orthorhombic In2CuVS4 (Amm2) by LDA → cell volume per atom 21.5 Å³/atom
tetragonal FeCu2Ga (P4/mmm) by HSE06 → calculated band gap E_g 0.00 eV
monoclinic ordered ZnSe0.2Te0.8 (Cm) by PBEsol → average electron effective mass 0.08 m₀
Cd3HgTe4 (R3m) by HSE06 → ΔE_f -0.51 eV atom⁻¹
triclinic C10H12Cl2CuN4O2 (P-1) by rVV10 → largest local magnetic moment (spin contribution) 0.534 μB
tetragonal Li2YbLuF8 (I-4) by r2SCAN0 (remark: 4f levels left out) → calculated minimum direct band gap 11.48 eV
monoclinic ZrTaSnS6 (Cm), +1% (001) biaxial strain by rev-vdW-DF2 → density of states N(E) averaged over approximately E_F ± 0.2 eV 0.271 states/eV per atom, strain energy 0.960 meV/atom, ⟨σ_∥⟩ (tension positive) 0.756 GPa
InGaTeS5 (P1) by r²SCAN (remark: doubtful: it includes the strain energy of another functional's geometry) → ΔE_f -0.44 eV atom⁻¹
trigonal Al9Y3N2 (P-3m1) by r²SCAN → density of states N(E) averaged over approximately E_F ± 0.4 eV 0.422 states/eV per atom
hexagonal HgBeP (P6_3/mmc) by revTPSS → cell volume per atom 17.3 Å³/atom
cubic CoMn7 (Fm-3m) by PBEsol (remark: not the ground state; doubtful) → Poisson's ratio from the Hill-averaged bulk and shear moduli 0.291, polycrystalline longitudinal sound velocity 7.547 km/s, polycrystalline transverse sound velocity 4.094 km/s, Debye characteristic temperature from elastic data 625.7 K
orthorhombic manganese tetraboride (Immm) by RPA@PBEsol (remark: doubtful: it includes the strain energy of another functional's geometry) → ΔE_f -0.22 eV atom⁻¹
cubic AgBC4As4 (P-43m) by r2SCAN+D4 → hole effective mass m_h* harmonically averaged over directions 2.088 m₀, median optical excitation energy 4.061 eV
CdAl4Se7 (C2/c) by r²SCAN → calculated band gap E_g 1.39 eV
Ca3PdGa3Ge2 (P-62m), +3% biaxial strain in the (0001) plane by r²SCAN → ε_⊥ (normal to the (0001) plane) -1.731 %
monoclinic BaAs2Cl8 (C2/m) by PET-MAD-S 1.6+D3(BJ) (machine-learned potential) → lowest zone-center optical phonon frequency (negative if imaginary) -47.77 1/cm
trigonal K2TiN2 (P-3m1), -2.4% (0001) biaxial strain by r2SCAN+rVV10 → calculated band gap E_g 0.00 eV
tetragonal AgInSn5 (P4/mmm) by HISS+SOC → density of states N(E) averaged over approximately E_F ± 0.2 eV 0.391 states/eV per atom
orthorhombic Na2Bi2O2SSe (Cmm2), P4mm-ordered by vdW-DF-cx → calculated band gap E_g 0.82 eV
Cs2MgCdAg2S4 (C222), on the lattice of Cs2MgZnAg2S4 by HSE06 → calculated band gap E_g 3.17 eV
hexagonal-diamond Ge (P63/mmc) by N12 → calculated band gap E_g 0.00 eV
triclinic C6H8N3O5Re (P-1), under 6 GPa pressure by r2SCAN+D3(BJ) (remark: doubtful: two programs disagree under rVV10) → calculated minimum direct band gap 3.333 eV
Au4CuBi4 (I-42m), at 2 GPa by vdW-DF3-opt1 → density of states N(E) averaged over approximately E_F ± 0.2 eV 0.464 states/eV per atom
C4Cl4S3 (P-1), at 3 GPa by LDA → calculated band gap E_g 1.23 eV
monoclinic YSc2AlN4 (Cm) by PET-OMat-S (machine-learned potential) → G_H 113.4 GPa, Young's modulus (Voigt–Reuss–Hill average) 277.5 GPa, Poisson's ratio from the Hill-averaged bulk and shear moduli 0.224, polycrystalline longitudinal sound velocity 8.294 km/s, polycrystalline transverse sound velocity 4.949 km/s, Debye characteristic temperature from elastic data 717.6 K
tetragonal SrYF5 (P4/mmm) by PBEsol (remark: doubtful) → hole effective mass m_h* harmonically averaged over directions 3.301 m₀
ZrPo (P63/mmc), +1% uniaxial strain along [1-100] by PBEsol → cell volume per atom 25.2 Å³/atom; vs experiment: unstrained ZrPo (P63/mmc): volume 24.30 Å³/atom (diffraction)
TaMnCu6 (P4/mmm) by HSE06 → net spin moment 0.53 μB/atom
triclinic Ag2CdSiSTe3 (P1), P1 ordering, 50% unlike pairs by PET-MAD-S 1.6 (machine-learned potential) → ΔE_f -0.30 eV atom⁻¹
orthorhombic Hf2RuPdP2 (Pmm2) by HSE06 → energy difference ΔE with respect to the I-42d ordered configuration 3.127 meV/atom
WS2 (P-6m2), +0.75% biaxial strain in the (0001) plane by LC-ωPBE → calculated minimum direct band gap 6.168 eV; vs experiment: unstrained WS2 (P63/mmc): smallest direct gap 1.97 eV (spectroscopic ellipsometry)
orthorhombic Mg5Ni6Al (Immm), cell parameters taken from Mg5Pt6Al by r²SCAN → density of states N(E) averaged over approximately E_F ± 0.4 eV 0.465 states/eV per atom, G_H 40.95 GPa, Young's modulus (Voigt–Reuss–Hill average) 98.45 GPa, Poisson's ratio from the Hill-averaged bulk and shear moduli 0.202, polycrystalline longitudinal sound velocity 4.908 km/s, polycrystalline transverse sound velocity 2.998 km/s